* Hf3Si3N8 in R-3m: PBEsol density 8.093 g/cm³, mean distance to the nearest neighbour 1.889 Å, lattice constant a 5.975 Å, lattice constant c 14.57 Å, mean distance from the Si site to its first shell of neighbours 1.911 Å
* HgTiCO in P3m1, trigonal: optB88-vdW hole mass (harmonic mean over directions) 1.650 m_e
* tetragonal WO3 in P4/nmm, tetragonal: PET-OMAD-S (machine-learned potential) volume 13.9 Å³/atom; vs experimental value: volume = 13.83 Å³/atom (diffraction)
* bcc Fe in Im-3m, cubic, relaxed from Fmmm: PET-OMat-S (machine-learned potential) shear modulus (Hill average) 81.78 GPa, Young's modulus (Hill average) 200.8 GPa, elastic constant C11 204.1 GPa, elastic constant C12 82.03 GPa, elastic constant C44 99.46 GPa, energy relative to the bcc structure -0.99 meV/atom; vs experimental value: shear modulus = 82 GPa (α, 293 K), Young's modulus = 200 GPa (α), C11 = 237 GPa (α, bcc, single crystal, 298 K), C12 = 141 GPa (α, single crystal), C44 = 116 GPa (α (ferrite), single crystal)
* zinc-blende AlSb: PBEsol lattice constant a 6.168 Å, density 4.210 g/cm³, mean distance to the nearest neighbour 2.671 Å, shortest distance from Al to its first shell of neighbours 2.671 Å, longest distance from Al to its first shell of neighbours 2.671 Å; vs experimental value: a = 6.136 Å (zincblende, 298 K), density = 4.22 g/cm³ (zincblende)
* HfRhGe in P-62m, hexagonal: LDA (remark: doubtful: it includes the strain energy of another functional's geometry) energy of formation -0.92 eV/atom
* In2GaAlSb4 in R3m, rhombohedral: PET-OMat-S (machine-learned potential) bulk modulus 42 GPa
* Co3Pt2Pd2 in I4/mmm, tetragonal: PET-OMat-S (machine-learned potential) shear modulus (Hill average) 75.03 GPa, Young's modulus (Hill average) 199.1 GPa, elastic constant C11 333.9 GPa, elastic constant C12 101.6 GPa, elastic constant C13 156.4 GPa, elastic constant C33 237.0 GPa